When the Cl(Au)× defect in gold oxychloride in #148 (36-atom cell, from the pure elements) is calculated with MACE-MPA-0 (machine-learned potential), the formation energy E_f is 1.91 eV. We ran r2SCAN+rVV10 on Al substituting for Mn (site 2 of 2) in Rb2Mn3O4 in P-1 (1 in 12) (remark: not the ground state) and found that its net spin magnetization integrated over the cell is 54 μ_B and its maximum atom-resolved spin moment is 4.152 μ_B. When Rh4Pt5 in I4/mmm is calculated with DFT-PBEsol, the bulk modulus K is 292 GPa. When tetragonal bismuth oxychloride is calculated with DFT (LDA), the V/N is 18.0 A^3/atom. Measurements on BiOCl (P4/nmm) find a volume of 18.59 Å³/atom (diffraction).